First-principles data

PdY6I10 (P-1, triclinic) | r2SCAN+rVV10 | energy to give off solid I 2.23 eV per I atom | mass that the first step gives off as I 26.6 %
Rh2CdO4 (Fd-3m, cubic) | r2SCAN | calculated band gap 1.26 eV
CuBaTeF (P4/nmm, tetragonal) | HSE06 | calculated least direct gap 2.00 eV | density 6.20 g/cm³ | energy above competing phases -25 meV/atom; vs measured: band gap 2.3 eV (298 K, bulk sample)
WTa7BTe (Cmcm, orthorhombic) | the learned potential PET-MAD, at its own relaxed structure and not DFT's | volume in a learned potential, at its own relaxed structure 17.54 Å³ per atom | formation energy in a learned potential, at its own relaxed structures -0.223 eV per atom | energy above rivals in a learned potential, at its own relaxed structures 67 meV per atom
TlI (P63/mmc) | r2SCAN | net magnetic moment 0.00 μB/atom
Be3BN3 (R3c, rhombohedral) | r2SCAN | density 2.47 g/cm³ | cohesive energy 5.63 eV/atom
Ga3Zn5Ta (Cmcm, orthorhombic) | r2SCAN | volume 14.9 Å³/atom
KBaFeH7 (P-4), no spin | r2SCAN | density 3.11 g/cm³ | cohesive energy 2.72 eV/atom
WBa2O5 (Pnma, orthorhombic) | HSE06 | calculated least direct gap 4.32 eV | calculated band gap with spin-orbit coupling 4.25 eV; vs measured: band gap 3.9 eV (powder, UV-vis diffuse reflectance)
Bi8Te5S7 (R3m, rhombohedral) | PBE | volume 31.9 Å³/atom
Be3PdB (R3m, rhombohedral) | r2SCAN | net magnetic moment 0.00 μB/atom
WFe3Li4O8 (C2, monoclinic) | r2SCAN+U | largest atomic moment 3.41 μB | magnetisation 0.00 T | lead of parallel spins over the best other order -12 meV per magnetic atom
EuP2O3N2 (C2) | r2SCAN | density 4.75 g/cm³ | energy above competing phases 76 meV/atom | cohesive energy 5.33 eV/atom
Mn2FeGe (P4/mmm) | r2SCAN, by a search for non-collinear orders | net moment with spins free to turn 4.77 μB per formula unit
MnCuRbF6 (I-4m2, tetragonal) | r2SCAN+U | volume 14.7 Å³/atom
FeO2 (P2/c, monoclinic) | r2SCAN | net magnetic moment 0.00 μB/atom